With PBE0, we obtain for a sheet of BiInTe3 [C2/m] (2 layers) (remark: doubtful: the cells may differ in a second way, such as a distortion that only some of them made, so their differences needn't come from the stated change) an ionisation energy of 5.9 eV.
With DFT (PBE), we obtain for the (001) face of calcium difluoride (CaF2) [Pnma, No. 62] (thickness t = 10.4 Å) an ionisation energy of 7.7 eV. In the lab, CaF2 (Fm-3m) shows an ionisation energy of 11.96 eV (printed as work function, Fermi energy plus half the gap).
With DFT (PBEsol), we obtain for a neutral Bi-on-Sb antisite defect in a sheet of Bi4Sb2Te9 (cell size N_atoms = 30) an ionisation energy of 5.2 eV.
Calculations on a (110)-oriented zinc blende indium(III) antimonide surface [F-43m, No. 216] (thickness t = 6.9 Å) with HSE06 hybrid DFT yield an ionisation energy of 4.9 eV. In experiments on it, the ionisation energy is 4.77 eV (single crystal, (110) face, photoelectric threshold).
Calculations on the (010) surface of AgTlTe [Pnma] (4.8 Å film) with r2SCAN meta-GGA yield an ionisation energy of 3.9 eV.
With HSE06@PBE, we obtain for a (010)-oriented AgTlSe surface [Pnma, No. 62] (thickness t = 7.0 Å) an ionisation energy of 5.3 eV.
With r²SCAN+rVV10, we obtain for a (110)-oriented zinc blende ZnS surface (thickness t = 5.7 Å) an ionisation energy of 6.2 eV. As measured, it has an ionisation energy of 7.5 eV ((110) face, photoemission).
Calculations on a sheet of In2SeS [R3m] (3 layers) with rVV10 (remark: doubtful) yield an ionisation energy of 5.9 eV.
With DFT (PBE), we obtain for a (110)-oriented TiSnS4 surface [Imma, No. 74] (thickness t = 5.0 Å) an ionisation energy of 6.0 eV.
With DFT (PBEsol), we obtain for a (001)-oriented scheelite-type NaO4I surface (thickness t = 11.7 Å) an ionisation energy of 8.2 eV.
With PBE+D4, we obtain for a (11-20)-oriented LiAgF2 surface [P6_3/mmc, No. 194] (thickness t = 5.9 Å) an ionisation energy of 6.3 eV.
Calculations on the (110) surface of InGaP2 [Pmn21] (10.7 Å film) with r2SCAN meta-GGA yield an ionisation energy of 4.8 eV.
Calculations on the (001) surface of LuNbO4 [P2/c] (7.8 Å film) with DFT (PBEsol) yield an ionisation energy of 7.3 eV.
With DFT (PBEsol), we obtain for the (010) surface of Al4P3As [Cm] (3.9 Å film) an ionisation energy of 5.9 eV.
With DFT-LDA, we obtain for a (110)-oriented PbSn4Se5 surface [I4/mmm, No. 139] (thickness t = 6.0 Å) an ionisation energy of 4.2 eV.
Calculations on a (100)-oriented BaHfTe3 surface [Pnma, No. 62] (thickness t = 8.0 Å) with DFT (PBEsol) yield an ionisation energy of 5.5 eV.
Calculations on a (11-20)-oriented ordered In0.8Al0.2P0.8As0.2 surface [R3m, No. 160] (thickness t = 6.2 Å) with DFT (PBEsol) yield an ionisation energy of 5.3 eV.
With r2SCAN meta-GGA, we obtain for a (100)-oriented In2GaNAs2 surface [Imm2, No. 44] (thickness t = 7.8 Å) an ionisation energy of 5.1 eV.
Calculations on a sheet of SnGeS2Se2 [C2/m] (2 layers) with PBEsol+D3(BJ) yield an ionisation energy of 5.7 eV.
With PBE+SOC, we obtain for the (010) face of indium monoiodide (InI) [Cmcm, No. 63] (thickness t = 6.2 Å) an ionisation energy of 4.8 eV.
Calculations on the (11-20) surface of SnGe2SeTe2 [P3m1] (8.5 Å film) with DFT (PBE) yield an ionisation energy of 4.8 eV.
With rSCAN, we obtain for the (100) surface of tetragonal ZrOS [P4/nmm] (7.2 Å film) an ionisation energy of 6.2 eV.
With MS2, we obtain for a sheet of β-GaSe [P63/mmc] (3 layers) an ionisation energy of 5.5 eV. In the lab, GaSe (P-6m2) shows an ionisation energy of 5.4 eV (ultraviolet photoemission in ultrahigh vacuum).
Calculations on the (100) surface of InGaAlN3 [P21] (9.8 Å film) with PBEsol+D3 yield an ionisation energy of 5.5 eV.